Within PBE+D3(BJ), Nb2Se3Te (P-3m1) (P-3m1 order with 20% unlike pairs) is found to have a density of states within about 0.4 eV of the Fermi level of 0.739 states/eV per atom and an energy relative to the P3m1 order with 20% unlike pairs of 1.385 meV/atom.

HgCr2S4 (Fd-3m) (uniaxial [001] strain of -3%, laterally clamped) was studied in PBEsol, where its density of states within about 0.4 eV of the Fermi level equals 0.104 states/eV per atom, its spin polarisation near the Fermi level equals 34.26 %, its largest spin moment on one atom equals 2.613 μB, its energy relative to the unstrained cell equals 6.486 meV/atom and its uniaxial stress, positive in tension equals -3.692 GPa. Experimentally, HgCr2S4 (Fd-3m) has an ordered moment of 2.7 μB (for Cr, give or take 0.1, at 1.5 K, by neutron diffraction, on a powder).

In5GaBi6 (P-4m2) was studied in PBEsol (remark: doubtful), where its density of states within about 0.4 eV of the Fermi level equals 0.272 states/eV per atom.

TiZn2 (P6_3/mmc) (-1.5% uniaxial deformation along [11-20]) was studied in TPSS, where its density of states within about 0.4 eV of the Fermi level equals 0.658 states/eV per atom, its spin polarisation near the Fermi level equals -13.25 % and its largest spin moment on one atom equals 0.953 μB.

NbZrCrN3 (I4mm) (+1% equibiaxial strain in (001), other strain components zero) was studied in PBE, where its density of states within about 0.4 eV of the Fermi level equals 0.407 states/eV per atom, its energy relative to the unstrained cell equals 4.058 meV/atom and its mean in-plane stress, positive in tension equals 5.861 GPa.

WHf2SiO8 (Pm) (at p = 1.5 GPa) was studied in PBEsol, where its density of states within about 0.4 eV of the Fermi level equals 0.235 states/eV per atom.

Within optB88-vdW, NaNb4O5F (P4/mmm) (-2% (001) biaxial strain) is found to have a density of states within about 0.4 eV of the Fermi level of 0.242 states/eV per atom, an energy relative to the unstrained cell of 17.29 meV/atom and a mean in-plane stress, positive in tension of -11.03 GPa.

Li2Au3Cl6 (C2/m) (at 1.5 GPa) was studied in revTPSS (remark: doubtful), where its density of states within about 0.4 eV of the Fermi level equals 0.366 states/eV per atom.

Within LDA, TiFeTe4 (P2/m) is found to have a density of states within about 0.4 eV of the Fermi level of 0.843 states/eV per atom and a largest spin moment on one atom of 1.543 μB.

Within PBEsol, CrTiCN (Cm) (+3.6% shear deformation between [001] and [010]) is found to have a density of states within about 0.4 eV of the Fermi level of 0.406 states/eV per atom, a largest spin moment on one atom of 1.712 μB, an energy relative to the unstrained cell of 7.053 meV/atom and a shear stress of 6.993 GPa.

Nb2CN (Imma) (+0.5% uniaxial deformation along [100]) was studied in PBE (remark: doubtful), where its density of states within about 0.4 eV of the Fermi level equals 0.439 states/eV per atom.

Mn3PtCu2Al6 (P2/m) (at p = 4.5 GPa) was studied in revTPSS, where its density of states within about 0.4 eV of the Fermi level equals 0.414 states/eV per atom, its spin polarisation near the Fermi level equals -15.57 % and its largest spin moment on one atom equals 2.154 μB.

Na2PF (P3) (-1.5% uniaxial deformation along [0001]) was studied in AM05, where its density of states within about 0.4 eV of the Fermi level equals 0.396 states/eV per atom.

NbW2MoS5Te3 (Pm) (-2% (001) biaxial strain) was studied in LDA, where its density of states within about 0.4 eV of the Fermi level equals 0.372 states/eV per atom, its energy relative to the unstrained cell equals 9.817 meV/atom and its mean in-plane stress, positive in tension equals -4.231 GPa.

ZrNb3O8 (Cmmm) was studied in PBE, where its density of states within about 0.4 eV of the Fermi level equals 0.564 states/eV per atom.

TiNb3Ru8 (P-4m2) (same cell size and shape as TiNb3Co8) was studied in optB88-vdW, where its density of states within about 0.4 eV of the Fermi level equals 0.923 states/eV per atom.

Ni2Ge (Pnma) (-2% biaxial strain in the (100) plane) was studied in PBE, where its density of states within about 0.4 eV of the Fermi level equals 0.452 states/eV per atom, its energy relative to the unstrained cell equals 7.373 meV/atom and its mean in-plane stress, positive in tension equals -4.924 GPa.

Within PBEsol, TiTaO4 (Cmc2_1) is found to have a density of states within about 0.4 eV of the Fermi level of 0.332 states/eV per atom, a spin polarisation near the Fermi level of 68.41 % and a largest spin moment on one atom of 0.737 μB.

Within PBE+D3, Sn4SSe5Te2 (P3m1) (+2% (0001) biaxial strain) is found to have a density of states within about 0.4 eV of the Fermi level of 0.293 states/eV per atom and a mean in-plane stress, positive in tension of 1.440 GPa.

CuNb2MoCo8 (P-4m2) (same cell size and shape as TiNb2MoCo8) was studied in PBE, where its density of states within about 0.4 eV of the Fermi level equals 1.388 states/eV per atom, its spin polarisation near the Fermi level equals -30.83 % and its largest spin moment on one atom equals 1.267 μB.

Si6CSn5 (Cm) (uniaxial [100] strain of +2.4%, laterally clamped) was studied in PBE, where its density of states within about 0.4 eV of the Fermi level equals 0.392 states/eV per atom, its energy relative to the unstrained cell equals 2.190 meV/atom and its uniaxial stress, positive in tension equals 1.400 GPa.

MnCoBi (Pnma) was studied in PW91, where its density of states within about 0.4 eV of the Fermi level equals 0.726 states/eV per atom, its spin polarisation near the Fermi level equals -10.60 % and its largest spin moment on one atom equals 3.273 μB.

Within PBEsol, Zr2TaCo3 (Cm) (same cell size and shape as Ti2TaCo3) is found to have a density of states within about 0.4 eV of the Fermi level of 0.801 states/eV per atom.

CuIn4GaS8 (F-43m) (+2% biaxial strain in the (111) plane, other dimensions held) was studied in PBE, where its density of states within about 0.4 eV of the Fermi level equals 0.104 states/eV per atom, its energy relative to the unstrained cell equals 7.743 meV/atom and its mean in-plane stress, positive in tension equals 2.962 GPa.

Ba4SbNbS8 (C2/m) (-2.4% uniaxial deformation along [010]) was studied in PBE (remark: doubtful), where its density of states within about 0.4 eV of the Fermi level equals 0.199 states/eV per atom.

ReMoO6 (P4/mnc) was studied in LDA (remark: doubtful), where its density of states within about 0.4 eV of the Fermi level equals 0.141 states/eV per atom.

Sb2BiClI2 (Pmc2_1) was studied in r2SCAN+D3(BJ)-ATM, where its density of states within about 0.4 eV of the Fermi level equals 0.169 states/eV per atom.

Within PBE+D3(BJ), simple cubic Sb is found to have a density of states within about 0.4 eV of the Fermi level of 0.485 states/eV per atom.

Nb2WVO8 (Cmm2) (-1.5% biaxial strain in the (001) plane) was studied in LDA, where its density of states within about 0.4 eV of the Fermi level equals 0.437 states/eV per atom, its spin polarisation near the Fermi level equals 17.63 % and its largest spin moment on one atom equals 1.591 μB.

WNb3S7Se (P3m1) (+0.5% (0001) biaxial strain) was studied in revTPSS (remark: doubtful), where its density of states within about 0.4 eV of the Fermi level equals 0.526 states/eV per atom.

MnFeCoPd (P4mm) was studied in SCAN, where its density of states within about 0.4 eV of the Fermi level equals 0.690 states/eV per atom, its spin polarisation near the Fermi level equals -10.85 % and its largest spin moment on one atom equals 3.714 μB.

Nb2TiTaO8 (Cm) was studied in PBEsol, where its density of states within about 0.4 eV of the Fermi level equals 0.218 states/eV per atom.